Crystal  Symmetry  Theory  Result  measured
Ni-Be-Zn compound Ni7Be3Zn2  No. 123  r²SCAN  enthalpy of formation -0.29 eV atom⁻¹  -
MnNi  Pnma  r²SCAN  volume 11.9 Å3/atom  MnNi (P4/mmm): volume = 11.89 Å³/atom (diffraction)
Al4CO4  I-4  r²SCAN  net magnetization 0.00 μB per atom  -
potassium silver vanadium oxide (KAgV2O6)  No. 5  r²SCAN+U  enthalpy of formation -2.06 eV atom⁻¹  -